Simulation summary

## MoS8W (space group P1), carriers: holes
HSE06 with spin-orbit coupling where it matters, at 300 K results
valence-band DOS effective mass m_d* from HSE06: 0.68 m_0

## SSe8 (space group C2)
r2SCAN results
bulk modulus B_0: 13 GPa

## Re2Os7Pt (space group P-6m2)
r2SCAN results
bulk modulus B_0: 404 GPa

## B2InLaO6 (space group R-3)
HSE06 results
calculated E_gap: 5.8 eV

## As4MgTb4Te (space group I-4)
r2SCAN results
shear modulus: 49 GPa
elastic modulus: 120 GPa

## AgCsCuNbTe4 (space group Ama2)
r2SCAN results
mass density: 5.36 g/cc
decomposition energy (negative if stable): -4 meV per atom
atomisation energy per atom: 3.48 eV atom⁻¹

## BeP2 (space group C2/c)
DD-r2SCANH results
calculated E_gap: 1.6 eV

## C6Nb5Sc (space group P-3m1)
r2SCAN results
E_form: -0.7 eV atom⁻¹

## ErBO3 (space group C2/c)
r2SCAN results
mean atomic volume: 11 Å3/atom
observed: volume 10.79 Å³/atom (293 K, diffraction)

## inverse spinel Ga2NiO4 (space group Imma)
r2SCAN+U+rVV10 results
magnetic moment: 0.0 Bohr magnetons per atom

## Cu2MgO4 (space group Pbcm)
r2SCAN with the gap of HSE06, with independent particles results
film k at 365 nm: 2.01
n (film, λ = 365 nm): 3.54

## Ca4Pb3Tl (space group Im-3m)
r2SCAN results
E_form: -0.6 eV atom⁻¹

## Ga2OF4 (space group P-1), (011) surface
r2SCAN+rVV10 results
surface formation energy: 0.7 J/m^2

## AlGaTe4Tl2 (space group I-42m), temperature: 300
Boltzmann equation in r2SCAN results
mean fractional phonon linewidth at T = 300 K from r²SCAN Boltzmann transport calculations: 21.65 %

## V2P2O7 (space group C2/c)
a learned potential, quasi-harmonic to first order, on a structure that the potential relaxed and DFT didn't results
MLIP-predicted CLTE at T = 300 K, averaged over the three axes: 6.3 10⁻⁶/K
average linear CTE (300–1000 K, MLIP): 7.7 10⁻⁶/K
mean Grüneisen constant at 300 K using a machine-learned force field: 0.97
thermal pressure coefficient αK_T at 300 K (MLIP): 2.34 MPa/K

## Ga3AlO6 (space group Cm)
HSE06, with r2SCAN's spin-orbit correction results
calculated bandgap of the photodiode absorber: 4.61 eV

## C3Lu4 (space group I-43d)
r2SCAN+rVV10 results
E_form: -0.5 eV atom⁻¹

## Ni6O8Pt (space group Fm-3m), temperature: 300
Boltzmann equation in r2SCAN+U results
mean relative phonon linewidth at 300 K (BTE, r2SCAN+U): 1.90 %
relative contribution of phonon coherences to the lattice thermal conductivity at 300 K (BTE, r2SCAN+U): 2.41 %

## Au2Ca5Pt (space group Pbam)
r2SCAN, for the best-conducting or the mean polarisation results
first plasmon energy E_p (best-conducting or mean polarisation): 3.31 eV

## C2Ga5GeTa10 (space group Pmma), (011) facet
r2SCAN results
surface formation energy: 2.3 J/m^2

## C3Hf2Nb (space group P-3m1)
r2SCAN results
E_form: -1.0 eV atom⁻¹

## Cs3GaO3 (space group P21/c), temperature: 300
Boltzmann equation in PET-MAD, on a structure that the potential relaxed and DFT didn't results
MLIP-BTE ⟨κ_lat⟩ at 300 K: 0.54 W m-1 K-1
lattice contribution to the thermal conductivity at 300 K, maximum over all directions (Boltzmann transport, machine-learnt potential): 0.64 W m-1 K-1
LTC in the most thermally resistive direction at 300 K from the phonon Boltzmann equation with MLIP force constants: 0.48 W m-1 K-1
ratio of largest to smallest principal lattice thermal conductivity at 300 K from the phonon Boltzmann equation with a machine-learnt potential: 1.33
isotopically pure mean κ_L at 300 K (MLIP, BTE): 0.54 W m-1 K-1
average phonon linewidth-to-frequency ratio at 300 K from the Boltzmann transport equation with a machine-learned interatomic potential: 5.45 %

## cubic O3Sc2, temperature: 900, bands: hse06, carriers: electrons, doping: 19
AMSET without the carriers' screening of phonons (r2SCAN's bands fitted to HSE06's, with spin-orbit coupling) results
electron mobility at 900 K (AMSET): 4 cm²/(V s)
AMSET electron mobility along the second-best axis at 900 K: 4 cm²/(V s)
Fröhlich scattering fraction for electrons in the impurity-free crystal at 900 K: 100 %
polar optical phonon scattering rate of electrons in the pure crystal at 900 K: 322.7 per ps
AMSET-calculated mobility at 900 K for an electron concentration of 10¹⁹ cm⁻³: 4 cm²/(V s)
n-type electrical conductivity from AMSET at a carrier density of 10¹⁹ cm⁻³ and T = 900 K: 7 S/cm

## ZrMo2N4 (space group Cc)
r2SCAN results
mass density: 7.06 g/cc
decomposition energy (negative if stable): -118 meV per atom
atomisation energy per atom: 6.25 eV atom⁻¹

## HfZr (space group P-6m2), (10-13) facet
r2SCAN results
surface formation energy: 2.0 J/m^2

## N8TaTi7 (space group Fm-3m)
r2SCAN results
mass density: 6.76 g/cc
decomposition energy (negative if stable): 30 meV per atom
atomisation energy per atom: 6.78 eV atom⁻¹
N(E_F): 0.39 per eV per atom

## BBeO3 (space group P21/c)
r2SCAN, at 300 K with vibrations results
r2SCAN volume at 300 K including vibrational effects: 10.63 Å3/atom

## S4Sn3 (space group C2/m)
r2SCAN+rVV10 results
mass density: 4.75 g/cc
decomposition energy (negative if stable): 90 meV per atom
atomisation energy per atom: 3.68 eV atom⁻¹

## skutterudite RuSb3
r2SCAN results
remark: the magnetic order is undecided
magnetic moment: 0.0 Bohr magnetons per atom

## Ge3Tc4Zr (space group Im-3m)
r2SCAN with the coupling to phonons results
electronic heat capacity coefficient γ_el (r2SCAN functional): 19.77 mJ/(mol K²)

## Mo3S8Te6W4 (space group P-6)
r2SCAN+rVV10 results
magnetic moment: 0.0 Bohr magnetons per atom

## Ga2Al2SnO8 (space group C2/m)
r2SCAN results
mean atomic volume: 11 Å3/atom